ordered Cs₀.₂K₀.₈H [C2/m, #12] was studied in mBJ, where its computed E_gap equals 5.32 eV.

Experimentally, ZnSnSb2 (I-42d) has a band gap of 0.4 eV (chalcopyrite). Within HISS, ZnSnSb2 [I-42d] is found to have a computed E_gap of 0.91 eV.

Within optB86b-vdW, Hf₄Nb₄ZnIn [Cmmm, #65] is found to have a computed E_gap of 0.00 eV.

ScGa₄AlP₆ [P3m1, #156] was studied in PBEsol, where its computed E_gap equals 0.98 eV.

Y₂AlN₃ [Immm, #71] was studied in HSE06, where its computed E_gap equals 1.65 eV.

Within r2SCAN-L, Sc₂NS [P6₃/mmc, #194] is found to have a computed E_gap of 0.00 eV.

Within PBEsol, TaTi₂W₃ [Amm2, #38] is found to have a computed E_gap of 0.00 eV.

Within HSE06, LuInB₂O₆ [R-3, #148] (same cell size and shape as LuGaB₂O₆) is found to have a computed E_gap of 6.55 eV.

Sr₂CuZn [R3m, #160] (+3.6% uniaxial deformation along [11-20], cell otherwise fixed) was studied in HSEsol, where its computed E_gap equals 0.00 eV.

Rh₂Co₃Ni [C2/m, #12] (+2% uniaxial deformation along [001], cell otherwise fixed) was studied in LDA, where its computed E_gap equals 0.00 eV.

Experiment gives GaSe (ε) a band gap of 2.0 eV (298 K, direct). γ′-gallium selenide [R-3m, #166] was studied in HSE06+D3, where its computed E_gap equals 1.75 eV.

Within HSE06, BaMgAu₂Zn [F222, #22] is found to have a computed E_gap of 0.00 eV.

Sc4In3N7 [R3m] (-3% uniaxial strain along [0001]) was studied in HSE06, where its computed E_gap equals 1.95 eV.

Within HSE06, Li₂PdAl [F-43m, #216] (same cell size and shape as Li₂AgAl) is found to have a computed E_gap of 0.00 eV.

Hf4PtPd [P4/mmm] was studied in PBEsol+DMFT, where its computed E_gap equals 0.00 eV.

Within HSE06, Zr₂MnCo₆Sn₃ [Immm, #71] is found to have a computed E_gap of 0.00 eV.

Ti₃V₃C₄Si₂ [P3m1, #156] (same cell size and shape as Ti₃Ta₃C₄Si₂) was studied in MS1, where its computed E_gap equals 0.00 eV.

MgCdHg3S5 [R3m] (-4.5% biaxial strain in the (10-10) plane) was studied in M06-2X, where its computed E_gap equals 3.42 eV.

Within HSE06, Mg4RhPd2Au [R-3m] (-1% uniaxial strain along [0001]) is found to have a computed E_gap of 0.00 eV.

Within CAM-B3LYP, ordered Al₀.₂₅Ga₀.₇₅P₀.₅Sb₀.₅ [C2, #5] (-2% (100) biaxial strain) is found to have a computed E_gap of 4.07 eV.

LiCdPS4 [I-4] was studied in WC, where its computed E_gap equals 2.70 eV.

ZnFeP₂O₇ [P1, #1] was studied in GAM, where its computed E_gap equals 0.46 eV.

Within HSE06, ScLiO₂ [P6₃/mmc, #194] is found to have a computed E_gap of 5.32 eV.

In₃Sn₂ [P-3m1, #164] was studied in r²SCAN, where its computed E_gap equals 0.00 eV.

Within mBJ, AlPS₃Se [P1, #1] (+1.6% (001) biaxial strain) is found to have a computed E_gap of 2.82 eV.

GaCl₃ (gallium trichloride) [P-1, #2] was studied in rMGGAC, where its computed E_gap equals 5.63 eV.

BaIn₂TeSe₃ [C2, #5] was studied in HISS+SOC, where its computed E_gap equals 2.65 eV.

Within HSE06, InAsS [P2₁/m, #11] (+1.6% uniaxial deformation along [100]) is found to have a computed E_gap of 0.00 eV.

NaLiSn2Cl6 [R3] was studied in HSE06, where its computed E_gap equals 4.58 eV.

Within evGW0@r2SCAN, ordered AlTlS₀.₅Se₁.₅ [P3m1, #156] is found to have a computed E_gap of 0.40 eV.

CaNi₂Al [R-3m, #166] was studied in WC, where its computed E_gap equals 0.00 eV.

Experimentally, unstrained InGaZnO4 (R-3m) has a band gap of 3.27 eV (powder, optical gap). InGaZnO₄ (IGZO) [R3m, #160] (+2% uniaxial deformation along [0001]) was studied in r2SCAN+D4, where its computed E_gap equals 1.72 eV.